{"compound": "Mg3GaSn2", "space_group": "C2/c, monoclinic", "method": "DFT (r2SCAN)", "volume [Å³/atom]": 22.0}
{"compound": "Pa2NpO6", "space_group": "P-3m1, trigonal", "method": "r2SCAN+U", "volume [Å³/atom]": 13.8}
{"compound": "MgRh3", "space_group": "I4/mmm, tetragonal", "method": "DFT (r2SCAN)", "volume [Å³/atom]": 14.2}
{"compound": "Sr2SnTe3", "space_group": "Immm, orthorhombic", "method": "r2SCAN+rVV10", "volume [Å³/atom]": 35.6}
{"compound": "K3B3O4(OH)4·2H2O", "space_group": "Cmc2_1, orthorhombic", "method": "DFT (r2SCAN)", "volume [Å³/atom]": 9.9, "observed": "volume = 10.34 Å³/atom (296 K, diffraction)"}
{"compound": "Sr4InBi8", "space_group": "Pmm2, orthorhombic", "method": "r2SCAN+rVV10", "volume [Å³/atom]": 33.7}
{"compound": "LaTe (lanthanum monotelluride)", "space_group": "P6_3/mmc, hexagonal", "method": "r2SCAN+rVV10", "volume [Å³/atom]": 33.9, "observed": "LaTe (Fm-3m): volume = 33.22 Å³/atom (diffraction)"}
{"compound": "Hf2RhGa3", "space_group": "P6_3/mmc, hexagonal", "method": "DFT (r2SCAN)", "volume [Å³/atom]": 16.8}
{"compound": "SrBi2Cu2O4Se2", "space_group": "I4/mmm, tetragonal", "method": "r2SCAN+rVV10", "volume [Å³/atom]": 17.9}
{"compound": "RbMgPO4·6H2O", "space_group": "Pmn21", "method": "r2SCAN+rVV10", "volume [Å³/atom]": 9.2, "observed": "volume = 9.68 Å³/atom (293 K, diffraction)"}
{"compound": "MnIn3Br5", "space_group": "I4/mcm, tetragonal", "method": "r2SCAN+U+rVV10", "volume [Å³/atom]": 30.5}
{"compound": "Mn2IrPt9", "space_group": "P4/mmm, tetragonal", "method": "DFT (r2SCAN)", "volume [Å³/atom]": 15.0}
{"compound": "Sr3Mn2FeO9", "space_group": "P-3m1, trigonal", "method": "r2SCAN+U", "volume [Å³/atom]": 11.4}
{"compound": "CaCu5-type SrCu5", "space_group": "P6/mmm", "method": "DFT (r2SCAN)", "volume [Å³/atom]": 15.7, "observed": "volume = 16.21 Å³/atom (diffraction)"}
{"compound": "Zr5Bi3S", "space_group": "P6_3/mcm, hexagonal", "method": "DFT (r2SCAN)", "volume [Å³/atom]": 22.1}
{"compound": "Y4ZrAl5", "space_group": "P4/mmm", "method": "DFT (r2SCAN)", "volume [Å³/atom]": 22.6}